Sc2Fe3Si (space group P63/mmc) | DFT (r2SCAN) | density ρ 5.45 g cm⁻³ | formation energy with respect to competing phases -46 meV/atom | cohesive energy of the solid 4.89 eV per atom | density of states at the Fermi level 0.20 per eV per atom
RuAl(110) on CaO(001) (rock salt structure) | r²SCAN+rVV10 (remark: this method failed a lab check: a work of adhesion's change between two substrates) | work of interfacial separation per unit area 1.18 J/m^2 | work of adhesion (limited to the metal's work of cohesion) 1.18 J/m^2 | equilibrium contact angle 124 deg
fcc Co (110) on ZnTe (110) | r²SCAN+rVV10 (remark: this method failed a lab check: work of separation) | interface separation energy 1.96 J/m^2
AuPt/a-HfO₂ stack | DFT (r2SCAN) (remark: a learned potential made the glass; this method failed a lab check: effective work function on HfO₂) | effective metal work function 5.07 eV
LaInO₃ (100) on As₂S₃ (010) | r²SCAN+rVV10 | interface separation energy 0.662 J/m^2 | minimum interfacial distance 1.80 Å | dipole potential step across the interface -0.241 eV
film of Cu₂GeTe₃ (101) on cubic HfO₂ (111) | r²SCAN+rVV10 with HSE06 band edges (remark: this method failed a lab check: a barrier's change between two metals on one substrate) | E_c − E_F at the interface 1.95 eV | E_F − E_v at the interface 3.48 eV
Au (111) on Ti-terminated tetragonal perovskite-type PbTiO₃ (100) | r²SCAN+rVV10 with HSE06 band edges | E_c − E_F at the interface 1.53 eV
Al₃Ir/a-ZrO₂ stack | DFT (r2SCAN) (remark: a learned potential made the glass) | metal work function after separation from the dielectric 4.09 eV | work per unit area to separate the interface without relaxation 2.30 J/m^2
NbSi2 on CdSe(0001) | DFT (r2SCAN) | interfacial energy γ 1.53 J/m^2
InGaP₂ (112) [zincblende (110)]/BaSnO₃ (110) stack, fit 3 | r²SCAN+rVV10 with HSE06 band edges | valence band discontinuity ΔE_v (positive if higher in the film) 2.93 eV | conduction band discontinuity ΔE_c (positive if higher in the film) 2.12 eV
Fm-3m BaO(100) on I4/m Ba2CaWO6(110) | r²SCAN+rVV10 | interface separation energy 0.969 J/m^2 | minimum interfacial distance 1.89 Å | dipole potential step across the interface -1.36 eV
bilayer In2S5 | r²SCAN+rVV10 (remark: this method failed a lab check: work of separation) | separation work 0.369 J/m^2
Zn₂V₂O₇ (110)/GdTaO₄ (010) stack | r²SCAN+rVV10 with HSE06 band edges (remark: 4f levels left out) | valence band discontinuity ΔE_v (positive if higher in the film) 0.463 eV | conduction band discontinuity ΔE_c (positive if higher in the film) -1.69 eV
SnO₂ (110)/Pr₂O₂Te (101) stack | r²SCAN+rVV10 with HSE06 band edges (remark: 4f levels left out) | valence band discontinuity ΔE_v (positive if higher in the film) -4.04 eV | conduction band discontinuity ΔE_c (positive if higher in the film) -3.43 eV
KH (100)/GaAs (100) stack | r²SCAN+rVV10 with HSE06 band edges | valence band discontinuity ΔE_v (positive if higher in the film) -2.13 eV | conduction band discontinuity ΔE_c (positive if higher in the film) 1.07 eV
NbB₂ (101̄1) on cubic CsPbBr₃ (100) | r²SCAN+rVV10 (remark: this method failed a lab check: work of separation) | interface separation energy 0.714 J/m^2
Al₅C₃N (0001)/NaI (110) stack | r²SCAN+rVV10 with HSE06 band edges | valence band discontinuity ΔE_v (positive if higher in the film) 1.25 eV | conduction band discontinuity ΔE_c (positive if higher in the film) -0.920 eV
film of Bi (0001) on SrMoO₄ (001) | r²SCAN+rVV10 with HSE06 band edges (remark: this method failed a lab check: a barrier's change between two metals on one substrate) | E_c − E_F at the interface 1.19 eV | E_F − E_v at the interface 4.00 eV
GaN covered by a-Al₀.₈Si₀.₂O₁.₆ | dielectric-dependent PBE0 (remark: a learned potential made the glass) | theoretical band-gap energy of the gate insulator 7.53 eV
Cu(111) on Nb2C(01−11) (anti-CdI2 structure) | r²SCAN+rVV10 | work of interfacial separation per unit area 3.26 J/m^2 | work of adhesion (limited to the metal's work of cohesion) 3.26 J/m^2 | equilibrium contact angle 40.5 deg | vertical distance across the interface 2.13 Å
Ge/Al0.25Ga0.75As0.75P0.25 on Ge(110) | HSE06+SOC | valence band discontinuity ΔE_v (positive if higher in the first layer) 0.825 eV | theoretical bandgap of the first layer 0.716 eV | theoretical bandgap of the second layer 1.77 eV
CdBaSbF (space group No. 129) | r²SCAN+rVV10 | atomic volume 25.5 Å³ per atom; vs experiment: volume 25.53 Å³/atom (200 K, diffraction)
InAsSb (Sb fraction 0.5625)/AlSb interface (substrate: In₀.₂₅Al₀.₇₅Sb(001)) | HSE06+SOC (remark: a layer has next to no gap) | conduction band discontinuity ΔE_c (positive if higher in the second layer) 1.10 eV | valence band discontinuity ΔE_v (positive if higher in the first layer) 0.246 eV | theoretical bandgap of the first layer 0.0210 eV | theoretical bandgap of the second layer 1.37 eV
Cmcm NiB(110) on P21/c Ca3WO6(10-1) | r²SCAN+rVV10 | minimum interfacial distance 1.41 Å | dipole potential step across the interface 0.604 eV
Pnma CaH2(001) on C2/c Y2SiO5(10-1) | r²SCAN+rVV10 with HSE06 band edges | valence band discontinuity ΔE_v (positive if higher in the film) 1.74 eV | conduction band discontinuity ΔE_c (positive if higher in the film) -0.688 eV
BaS (100)/trigonal SiO₂ (011̄1) stack | r²SCAN+rVV10 with HSE06 band edges | valence band discontinuity ΔE_v (positive if higher in the film) 2.36 eV | conduction band discontinuity ΔE_c (positive if higher in the film) -2.44 eV
P-43m Cu3TaTe4(110) on P63/mmc WSe2(0001) | r²SCAN+rVV10 | interface separation energy 0.261 J/m^2 | minimum interfacial distance 2.43 Å | dipole potential step across the interface 0.446 eV
PaAs (100) on fcc Co (100) | r²SCAN+rVV10 | interface separation energy 2.97 J/m^2 | minimum interfacial distance 2.29 Å | Φ(film) − Φ(substrate) -1.01 eV
trigonal La₂O₃ (0001)/CsICl₂ (101̄1) stack | r²SCAN+rVV10 with HSE06 band edges | valence band discontinuity ΔE_v (positive if higher in the film) 0.146 eV | conduction band discontinuity ΔE_c (positive if higher in the film) 2.21 eV
ScS (100) on ScAl₃ (100) | r²SCAN+rVV10 | interface separation energy 1.20 J/m^2 | minimum interfacial distance 2.98 Å | Φ(film) − Φ(substrate) -1.69 eV
Fm-3m Na2Se(111) on Pnma SrZrO3(010), fit 2 | r²SCAN+rVV10 with HSE06 band edges | valence band discontinuity ΔE_v (positive if higher in the film) 1.68 eV | conduction band discontinuity ΔE_c (positive if higher in the film) -0.673 eV
film of MoB₂ (011̄2) on HfGeO₄ (112) | r²SCAN+rVV10 with HSE06 band edges (remark: this method failed a lab check: a barrier's change between two metals on one substrate) | E_c − E_F at the interface 2.10 eV | E_F − E_v at the interface 4.14 eV